{"compound": "MgN2Sn", "space_group": "P3m1, No. 156", "system": "at 16 GPa", "method": "DFT (r2SCAN)", "computed electronic band gap [eV]": 0.48, "observed": "MgN2Sn (alloy, Fm-3m) at ambient pressure: band gap 2.3 eV"}
{"compound": "Mg3SnSi2N6", "space_group": "P31m", "system": "+2% biaxial strain in the (11-20) plane", "method": "PET-OMAD-S (machine-learned potential)", "ΔE vs. the undeformed cell [meV/atom]": 7.715, "average in-plane stress (σ_xx + σ_yy)/2 (tensile > 0) [GPa]": 5.180}
{"compound": "Hf2S3Se3Zr", "space_group": "P3m1, No. 156", "system": "-1.5% biaxial strain in the (0001) plane", "method": "r2SCANh", "computed direct gap E_g,dir [eV]": 1.798}
{"compound": "GeO6Sr2Zr", "space_group": "Fm-3m, No. 225", "method": "MACE-MPA-0 (machine-learned potential)", "mean atomic volume [Å^3/atom]": 12.9}
{"compound": "Bi2FeO6Ru", "space_group": "R3, No. 146", "system": "+1% biaxial strain in the (0001) plane", "method": "DFT-PBEsol", "DOS spin polarization near E_F [%]": 20.12, "largest on-site spin moment [Bohr magnetons]": 3.604, "ΔE vs. the undeformed cell [meV/atom]": 1.703, "average in-plane stress (σ_xx + σ_yy)/2 (tensile > 0) [GPa]": 2.439}
{"compound": "NbCu", "space_group": "R-3m", "method": "r2SCAN+rVV10", "remark": "doubtful: it includes the strain energy of another functional's geometry", "formation energy per atom [eV atom⁻¹]": 0.30}
{"compound": "O2Si", "space_group": "I4/mmm, No. 139", "system": "at 6 GPa", "method": "HSE06@PBE", "computed direct gap E_g,dir [eV]": 7.187, "observed": "O2Si (P42/mnm) at ambient pressure: optical gap 8.75 eV (single crystal, 290 K, optical absorption threshold)"}
{"compound": "galena (PbS)", "space_group": "Fm-3m, No. 225", "method": "GLLB-SC", "computed electronic band gap [eV]": 1.25, "observed": "band gap 0.42 eV (NaCl type)"}
{"compound": "high-temperature clinoenstatite (MgSiO3)", "space_group": "C2/c", "system": "+2% uniaxial strain along [010]", "method": "DFT-PBEsol", "directionally averaged hole effective mass (harmonic mean) [m_e]": 3.528, "ΔE vs. the undeformed cell [meV/atom]": 1.424, "uniaxial normal stress (compression negative) [GPa]": 2.320}
{"compound": "NaScTe2", "space_group": "I4/mcm, No. 140", "method": "SCAN", "mean atomic volume [Å^3/atom]": 31.6}
{"compound": "Cd2Se2SnTe", "space_group": "Immm, No. 71", "method": "DFT-PBEsol", "near-Fermi-level density of states (DOS, window half-width ≈ 0.2 eV) [states/eV per atom]": 0.207}
{"compound": "NTi", "space_group": "P63/mmc, No. 194", "method": "RPBE", "remark": "doubtful", "mean Fermi velocity ⟨v_F⟩ [10⁵ m/s]": 3.672}
{"compound": "ordered Sc0.5Ga0.5N", "space_group": "Pmmn, No. 59", "method": "DFT-PBE", "mean atomic volume [Å^3/atom]": 10.7}
{"compound": "Ge5HfN8", "space_group": "I-4, No. 82", "method": "TASK", "effective mass of electrons [m_e]": 0.25}
{"compound": "6H-CdI2", "space_group": "P-3m1, No. 164", "system": "-3% biaxial strain in the (0001) plane", "method": "r2SCAN+rVV10", "computed electronic band gap [eV]": 2.36, "observed": "unstrained CdI2 (phase not stated): band gap 3.48 eV"}
{"compound": "Nb2O5", "space_group": "Pmm2, No. 25", "method": "DFT-PBE", "mean atomic volume [Å^3/atom]": 12.7, "observed": "Nb2O5 (C2/c): volume 11.91 Å³/atom (diffraction)"}
{"compound": "alpha-O3W", "space_group": "P4/nmm, No. 129", "system": "-0.75% biaxial strain in the (001) plane", "method": "DFT (LDA)", "remark": "doubtful", "directionally averaged hole effective mass (harmonic mean) [m_e]": 1.660}
{"compound": "half-Heusler ZrCoSb", "space_group": "F-43m", "method": "DFT-PBEsol", "effective mass of electrons [m_e]": 1.68}
{"compound": "FeOsBi2I2", "space_group": "P2/m", "system": "+3% biaxial strain in the (100) plane", "method": "SevenNet-0 (machine-learned potential)", "ΔE vs. the undeformed cell [meV/atom]": 4.974, "average in-plane stress (σ_xx + σ_yy)/2 (tensile > 0) [GPa]": 0.944}
{"compound": "Mo3N4V", "space_group": "P-3m1, No. 164", "method": "DFT-PBE", "formation energy per atom [eV atom⁻¹]": -0.57}
{"compound": "ordered W0.75Mo0.25O3", "space_group": "P4/mmm, No. 123", "method": "MS2", "remark": "doubtful: it includes the strain energy of another functional's geometry", "formation energy per atom [eV atom⁻¹]": -2.09}
{"compound": "ordered Nb3In0.5Ga0.5", "space_group": "Pm-3, No. 200", "system": "on the lattice of Nb6InSn", "method": "DFT-PBEsol", "nearest-neighbor distance averaged over all atoms [Å]": 2.651, "avg. NN distance at the Ga site (12 neighbors) [Å]": 2.922}
{"compound": "hexagonal NiSe", "method": "SCAN", "near-Fermi-level density of states (DOS, window half-width ≈ 0.2 eV) [states/eV per atom]": 0.622, "mean Fermi velocity ⟨v_F⟩ [10⁵ m/s]": 4.219}
{"compound": "La2LuO6Y", "space_group": "P3m1, No. 156", "system": "-3% biaxial strain in the (0001) plane, other dimensions held", "method": "DFT (r2SCAN)", "computed electronic band gap [eV]": 3.77}